DFT results

trigonal Ta2Mo2S7Te (space group P3m1), +1% axial strain in the [1-100] direction | rev-vdW-DF2 | volume per atom 19.7 A^3/atom
orthorhombic C4H6I2N2Zn (space group Cmcm), under 2 GPa | r2SCAN+D3(BJ) | volume per atom 14.6 A^3/atom [experimental value: C4H6I2N2Zn (Cmcm) at ambient pressure: volume 17.37 Å³/atom (220 K, diffraction)]
trigonal Fr3HI2 (space group P-3m1) | r2SCAN+SOC | volume per atom 52.4 A^3/atom
monoclinic TaNbGaC (space group Pm) | PET-MAD-S 1.6 (machine-learned potential) | volume per atom 14.3 A^3/atom
Ru2PdNi3GeSi2 (space group Amm2), Amm2 order with 67% unlike pairs | PBEsol | volume per atom 12.2 A^3/atom
hexagonal InS (space group P6_3/mmc), under 2 GPa | r2SCAN+D3(BJ) | volume per atom 25.1 A^3/atom [experimental value: InS (Pnnm) at ambient pressure: volume 23.29 Å³/atom (diffraction)]
tetragonal ZrAgGe (space group I4/mmm) | PBEsol | volume per atom 17.9 A^3/atom
triclinic Cd2CuC10N4O8H14Cl4 (space group P-1) | r2SCAN | volume per atom 12.5 A^3/atom [experimental value: volume 12.39 Å³/atom (190 K, diffraction)]
rhombohedral TiNi2Si3 (space group R3m) | PET-OMat-S (machine-learned potential) | volume per atom 13.9 A^3/atom
trigonal NiSb4Te7 (space group P-3m1), under 8 GPa | rev-vdW-DF2 | volume per atom 26.0 A^3/atom
cubic Zn4P6N12S (space group I-43m), -3% axial strain in the [111] direction | r2SCAN | volume per atom 11.7 A^3/atom
monoclinic Ga2TeSe4 (space group C2/m) | HSE06+D3 | volume per atom 27.3 A^3/atom
Ni3Ti-type TiPt3, -2% isotropic strain within the (0001) plane | PBEsol | volume per atom 14.5 A^3/atom [experimental value: unstrained TiPt3 (P-3m1): volume 14.61 Å³/atom (diffraction)]
InGaAsSb (space group P4/mmm), at 0.5 GPa | r2SCAN+rVV10 | volume per atom 23.2 A^3/atom
Sr2Bi2O7 (space group Imma) | PBEsol | volume per atom 15.1 A^3/atom
zircon-type ScPO4 (space group I4_1/amd), +1.6% axial strain in the [100] direction | PBEsol | volume per atom 10.6 A^3/atom [experimental value: unstrained ScPO4 (I41/amd): volume 10.43 Å³/atom (diffraction)]